Calculated properties

r²SCAN run on SrCa2Zn2Ga2 (space group R-3m) finished: cell volume per atom = 25.6 Å³/atom
PBEsol run on La3Cu2Zn (space group P4/mmm, No. 123) finished: cell volume per atom = 23.8 Å³/atom
r²SCAN run on Sr3Ca3Ga4P8 (space group C2, No. 5) finished: cell volume per atom = 23.7 Å³/atom
MACE-MPA-0 (machine-learned potential) run on ZrFeCo4 (space group F-43m, No. 216) finished: cell volume per atom = 13.0 Å³/atom
r²SCAN run on CoRuNi2Si2 (space group Pmn21) finished: cell volume per atom = 11.5 Å³/atom
r²SCAN run on Ti2ZnO (space group Cmcm, No. 63) finished: cell volume per atom = 12.5 Å³/atom
MACE-MPA-0 (machine-learned potential) run on InGeI3 (space group Cmcm, No. 63) finished: cell volume per atom = 37.8 Å³/atom
PBEsol run on CaWO4 (space group I41/amd) finished: cell volume per atom = 14.9 Å³/atom [experimental value: CaWO4 (I41/a): volume = 13.03 Å³/atom (diffraction)]
r²SCAN run on Cu2GeS3 (space group Fdd2, No. 43) finished: cell volume per atom = 18.3 Å³/atom
HSE06 run on CdZn4S3Te2 (space group Imm2) finished: cell volume per atom = 24.4 Å³/atom
MACE-MPA-0 (machine-learned potential) run on CaCdNb4O12 (space group C2/m, No. 12) finished: cell volume per atom = 13.7 Å³/atom
SevenNet-l3i5 (machine-learned potential) run on Cd4SSeTe2 (space group Amm2, No. 38) finished: cell volume per atom = 32.0 Å³/atom
r²SCAN run on NaAg4Cl5 (space group I4/mmm, No. 139) finished: cell volume per atom = 21.4 Å³/atom
PET-OMat-S (machine-learned potential) run on VIr3 (space group P63/mmc) finished: cell volume per atom = 14.1 Å³/atom [experimental value: VIr3 (Pm-3m): volume = 13.83 Å³/atom (diffraction)]
MACE-MPA-0 (machine-learned potential) run on MgOsO4 (space group P2/c, No. 13) finished: cell volume per atom = 11.2 Å³/atom
r²SCAN run on FrAgS (space group Cmcm) finished: cell volume per atom = 35.7 Å³/atom
HSE06 run on MgZn5STe3Se2 (space group Pm, No. 6) finished: cell volume per atom = 26.0 Å³/atom
PBEsol run on U2Pt2In (space group P42/mnm, No. 136) finished: cell volume per atom = 20.5 Å³/atom
r²SCAN run on MgCd3AsSe2I (space group P1, No. 1) finished: cell volume per atom = 30.5 Å³/atom
PET-OMat-S (machine-learned potential) run on U2Sb2BiAs (space group P-4m2, No. 115) finished: cell volume per atom = 26.4 Å³/atom
PBEsol run on Pb8Se3S3Te2 (space group F222, No. 22) finished: cell volume per atom = 28.7 Å³/atom
r²SCAN run on SrMgHfPt2 (space group I-4m2, No. 119) finished: cell volume per atom = 22.5 Å³/atom
PBEsol run on TaAu5 (space group P4/mmm) finished: cell volume per atom = 17.0 Å³/atom
r²SCAN run on TaNb4Ga3 (space group I4/mcm, No. 140) finished: cell volume per atom = 16.8 Å³/atom
PBEsol run on Au6In2Bi3Sb (space group Pm, No. 6) finished: cell volume per atom = 23.7 Å³/atom
r²SCAN run on HfTiNbSn (space group P4mm, No. 99) finished: cell volume per atom = 19.5 Å³/atom
N12 run on In3Al4P2As5 (space group Cm, No. 8) finished: cell volume per atom = 23.7 Å³/atom
HSE06 run on NaSr4Ta3O12 (space group Im-3m, No. 229) finished: cell volume per atom = 13.4 Å³/atom
MS1 run on Ga2Al3P4As (space group Imm2) finished: cell volume per atom = 21.1 Å³/atom
r²SCAN run on Y3Sc5C2N2S4 (space group Cm) finished: cell volume per atom = 16.2 Å³/atom
PBEsol run on Nb2O3 (space group C2/c, No. 15) finished: cell volume per atom = 11.1 Å³/atom
r²SCAN+rVV10 run on SrAg2Zn (space group R3m, No. 160) finished: cell volume per atom = 23.8 Å³/atom